Simulation summary

PBEsol predicts that a free-standing 2D crystal of BN (boron nitride) has a length of lattice vector a of 2.505 Å, a mean nearest-neighbour (NN) spacing of 1.446 Å, a thickness between the outermost atoms of 0.000 Å and a mean N–neighbor distance (3 nearest neighbors) of 1.446 Å.
PBE gives S replacing Bi (S_Bi) in YLuAsBi in R3m (doped with 14.3% sulfur) a length of lattice vector a of 4.201 Å, a unit-cell edge length c of 20.84 Å, a ⟨dNN⟩ (dopant site, 6-fold coordination) of 2.961 Å and a ΔV_atom/V_atom of -2.410 %.
r²SCAN+D3(BJ) predicts that Mo2ReS3Se3 in Cm has a length of lattice vector a of 16.82 Å, a unit cell dimension b of 3.292 Å, a unit-cell edge length c of 6.546 Å, a mass density of 6.794 g/cm^3, a mean nearest-neighbour (NN) spacing of 2.427 Å and a β (conventional cell) of 106.5 deg.
PBEsol gives Be5O4S in R3m a length of lattice vector a of 2.849 Å and a unit-cell edge length c of 34.99 Å.
PBEsol gives half-Heusler NiMnSb in F-43m a length of lattice vector a of 5.820 Å, a mass density of 7.933 g/cm^3, a mean nearest-neighbour (NN) spacing of 2.520 Å and a shortest nearest-neighbor distance of 2.520 Å. In experiments on NiMnSb (F-43m), a = 5.922 Å (C1_b) and the density is 7530 kg/m³ (C1_b half-Heusler).
PBEsol gives Sr replacing Ba (Sr_Ba) in perovskite barium tin oxide (site fraction 1/7) a length of lattice vector a of 4.125 Å, a ⟨dNN⟩ (dopant site, 12-fold coordination) of 2.881 Å and a ΔV_atom/V_atom of -0.733 %.
r2SCAN gives cubic Laves phase ScAl2 a length of lattice vector a of 7.556 Å. Experiment gives ScAl2 (Fd-3m) a = 7.58 Å (powder XRD).
PBE predicts that Hg replacing Ga (Hg_Ga) in ScGaO3 in R3c (site fraction 1/8) has a length of lattice vector a of 5.279 Å, a unit-cell edge length c of 14.23 Å, a ⟨dNN⟩ (dopant site, 6-fold coordination) of 2.338 Å and a ΔV_atom/V_atom of 3.848 %.
PBE predicts that Cl replacing Se (Cl_Se) in Cu3Se2 in Cm (site fraction 1/12) has a length of lattice vector a of 9.050 Å, a unit cell dimension b of 9.101 Å, a unit-cell edge length c of 4.379 Å, a ⟨dNN⟩ (dopant site, 6-fold coordination) of 2.650 Å and a ΔV_atom/V_atom of 0.714 %.
r2SCAN predicts that CaCd2Sb2 in C2/m has a length of lattice vector a of 8.105 Å, a unit cell dimension b of 4.682 Å, a unit-cell edge length c of 7.628 Å, a mass density of 5.833 g/cm^3, a mean nearest-neighbour (NN) spacing of 2.958 Å and a mean Ca–neighbor distance (6 nearest neighbors) of 3.256 Å.
r2SCAN gives a substitutional Al dopant (Al_C) in C (carbon) in Ia-3 (site fraction 1/32) a length of lattice vector a of 4.547 Å, a ⟨dNN⟩ (dopant site, 4-fold coordination) of 1.869 Å and a ΔV_atom/V_atom of 5.049 %.
PBE predicts that Cu substituting for Cd in Mg2CdPAs in P3m1 (1 in 6) has a length of lattice vector a of 4.192 Å, a unit-cell edge length c of 6.848 Å, a ⟨dNN⟩ (dopant site, 4-fold coordination) of 2.473 Å and a ΔV_atom/V_atom of -1.923 %.
PBE gives Pb4SnS5 in R-3m a length of lattice vector a of 4.226 Å, a unit-cell edge length c of 51.75 Å, a mass density of 6.894 g/cm^3, a mean nearest-neighbour (NN) spacing of 2.981 Å and a shortest nearest-neighbor distance of 2.942 Å.
PBEsol gives Si substituting for Ga (site 1 of 2) in InGa2Al3As6 in Pm (1 in 4) a length of lattice vector a of 7.061 Å, a unit cell dimension b of 4.075 Å, a unit-cell edge length c of 9.918 Å, a ⟨dNN⟩ (dopant site, 4-fold coordination) of 2.436 Å and a ΔV_atom/V_atom of 0.037 %.
PBEsol gives CdZnSSe in P3m1 a length of lattice vector a of 4.018 Å and a unit-cell edge length c of 20.20 Å.
PBEsol predicts that Ge3Si in P3m1 has a length of lattice vector a of 3.958 Å and a unit-cell edge length c of 19.58 Å.
PBEsol predicts that As replacing S (As_S) in MgIn2S4 (magnesium thioindate) in I41/amd (site fraction 1/16) has a length of lattice vector a of 7.592 Å, a unit-cell edge length c of 10.91 Å, a ⟨dNN⟩ (dopant site, 4-fold coordination) of 2.669 Å and a ΔV_atom/V_atom of 1.076 %.
PBE predicts that Sb replacing Ta (Sb_Ta) in TaNbN2 in Pmm2 (biaxial ε∥ = -1% in (010) ∥ {11-20}_hex of the parent lattice, 12.5% Sb-doped) has a length of lattice vector a of 2.862 Å, a unit cell dimension b of 2.994 Å, a unit-cell edge length c of 5.069 Å, a ⟨dNN⟩ (dopant site, 6-fold coordination) of 2.365 Å and a ΔV_atom/V_atom of 0.666 %.
PBEsol predicts that Hf2ZrTaO8 in Amm2 has a length of lattice vector a of 3.565 Å, a unit cell dimension b of 7.136 Å and a unit-cell edge length c of 10.21 Å.
PBEsol predicts that Y substituting for Hf (site 2 of 2) in Hf2ZrTiSi4 in Pm (under +4.5% of biaxial strain in the (001) plane (on the ordered crystal's own axes), 25% Y) has a length of lattice vector a of 5.407 Å, a unit cell dimension b of 3.895 Å, a unit-cell edge length c of 6.666 Å, a ⟨dNN⟩ (dopant site, 7-fold coordination) of 2.810 Å and a ΔV_atom/V_atom of 1.990 %.
r²SCAN+D3(BJ) predicts that SiS2-type beryllium dibromide has a length of lattice vector a of 5.512 Å, a unit cell dimension b of 10.40 Å and a unit-cell edge length c of 5.526 Å. When it is measured, a = 5.569, b = 10.405, c = 5.543 Å (diffraction, on the paper's own axes).
r2SCAN gives Fe replacing Re (Fe_Re) in ThReB4 in Cmmm (site fraction 1/4) a length of lattice vector a of 7.460 Å, a unit cell dimension b of 9.568 Å, a unit-cell edge length c of 3.725 Å, a ⟨dNN⟩ (dopant site, 11-fold coordination) of 2.432 Å and a ΔV_atom/V_atom of -0.664 %.
PBEsol predicts that B replacing Si (B_Si) (next to 1 C) in SnSi2CGe2 in P3m1 (-2% biaxial strain in the (0001) plane (indexed on the ordered cell), 25% B doping) has a length of lattice vector a of 3.716 Å, a unit-cell edge length c of 9.271 Å, a mean shortest interatomic distance from the doping site of 1.561 Å and a ΔV_atom/V_atom of -1.352 %.
PBEsol gives Sc replacing Zr (Sc_Zr) in tetragonal zirconium oxide (site fraction 1/8) a length of lattice vector a of 3.603 Å, a unit-cell edge length c of 5.122 Å, a ⟨dNN⟩ (dopant site, 4-fold coordination) of 2.087 Å and a ΔV_atom/V_atom of -0.120 %.